Computed values

Compound, Space group, System, Method, Remark, Result, experiment
Heusler Co2TiSn, "Fm-3m, #225", -, optB86b-vdW, -, formation energy from the elements -0.4 eV per atom, "formation enthalpy -154 kJ/mol (powder, 298 K, high-temperature direct synthesis calorimetry)"
aragonite (calcium carbonate), -, -, r²SCAN+D4, -, lattice parameter a 5.668 angstrom; lattice parameter b 4.945 angstrom; c lattice constant 7.915 angstrom, "a = 5.74, b = 4.961, c = 7.967 Å (diffraction, on the paper's own axes)"
atokite (Pd3Sn), -, -, OFR2, -, cell volume per atom 16 Å³ per atom, volume 15.71 Å³/atom (diffraction)
lithium nitrate, "R-3c, #167", -, r2SCAN, -, cell volume per atom 9 Å³ per atom, -
pyrite-type PtSb2, Pa-3, -, PBEsol, -, cell volume per atom 22 Å³ per atom, volume 22.28 Å³/atom (diffraction)
beta-dipotassium chromate, -, -, RPBE, it relaxed far from the starting structure, highest Γ phonon frequency (with NAC) 933 cm⁻¹, -
perovskite YFO, -, -, revTPSS, in its own antiferromagnetic order, net magnetization 0.0 μB/atom, -
marcasite-type chromium diantimonide, -, -, LAK, in its own antiferromagnetic order, net magnetization 0.0 μB/atom, CrSb2 (I4/mcm): saturation moment per atom 0.4 μB (saturation moment)
Ba2BiInS5, Cmc21, -, r2SCAN, -, E_coh 4.11 eV per atom, -
lithium calcium hexafluoroaluminate (LiCAF), -, -, rVV10, -, cell volume per atom 12 Å³ per atom, volume 11.63 Å³/atom (diffraction)
cobalt gallate, "Imma, #74", -, r²SCANh, -, μ_spin(Co) 2.58 Bohr magnetons, -
tetragonal bismuthyl chloride, -, -, r²SCAN+D4, -, cell volume per atom 19 Å³ per atom, "volume 18.49 Å³/atom (293 K, diffraction)"
rhombohedral SbI3, R-3, on the r2SCAN+rVV10 structure, r²SCANh, -, calculated band-gap energy 2.7 eV, "band gap 2.1 eV (single crystal, 295 K, optical absorption)"
stannite Cu2ZnGeSe4, I-42m, -, r²SCAN+D4, -, cell volume per atom 21 Å³ per atom, volume 21.73 Å³/atom (diffraction)
K2Zn(CN)4, Fd-3m, -, revPBE+D3, -, isotropic modulus of rigidity 3.84 GPa; orientation-averaged Young's modulus 10.6 GPa; effective isotropic Poisson ratio 0.380; elastic constant C11 22.7 GPa; elastic constant C12 10.7 GPa; elastic constant C13 10.7 GPa, -
C15 ScAl2, -, -, B3LYP, -, cell volume per atom 18 Å³ per atom, -
yttrium trichloride, "C2/m, #12", -, vdW-DF-cx, -, cell volume per atom 31 Å³ per atom, volume 31.05 Å³/atom (diffraction)
orthorhombic LaFeO3, Pnma, -, PBE0, -, μ_spin(Fe) 3.98 Bohr magnetons, "ordered moment 4.6 μB (orthorhombic perovskite, for Fe)"
Zn2In2S5, R3m, -, vdW-DF3-opt2, -, lattice parameter a 3.879 angstrom; c lattice constant 45.721 angstrom, "a = 3.85, c = 46.27 Å (diffraction)"
hcp elemental erbium, -, -, LAK, -, cell volume per atom 33 Å³ per atom, "volume 30.50 Å³/atom (43 K, diffraction)"
rock-salt manganous oxide, -, -, revPBE, -, formation energy from the elements -1.2 eV per atom, "formation enthalpy -385.2 kJ/mol (powder, tabulated thermochemical value)"
BaMn2P2, "I4/mmm, #139", -, r2SCAN, -, isotropic modulus of rigidity 36.4 GPa; orientation-averaged Young's modulus 89.6 GPa; effective isotropic Poisson ratio 0.232; elastic constant C11 128 GPa; elastic constant C12 14.9 GPa; elastic constant C13 31.3 GPa, -
titanium carbosilicide, "P63/mmc, #194", -, r²SCAN+D4, -, net magnetization 0.0 μB/atom, -
cubic cerium(IV) oxide, -, cell and ions relaxed in r2SCAN+rVV10, r2SCAN, -, ε_inf 6.90, "electronic permittivity 5.31 (single crystal, transmissivity and reflectivity)"